Formula	Symmetry	Case	expt.	Method	Remark	ΔEf [eV atom⁻¹]
HfZrSn2S8	P2/m	1 + 1 superlattice	-	LDA	-	-1.0
Ba2Sr2SeSTe2	Pmm2	(1,1) superlattice	-	MS1	doubtful: it includes the strain energy of another functional's geometry	-2.0
CdI2-type SiS2	P-3m1	-	SiS2 (Ibam): formation enthalpy -250 kJ/mol, or -0.88 eV/atom (298 K, thermochemical tables)	SCAN	doubtful: it includes the strain energy of another functional's geometry	-0.7
MgZnSe2	Cmmm	1 + 1 superlattice	-	PBEsol	-	-0.9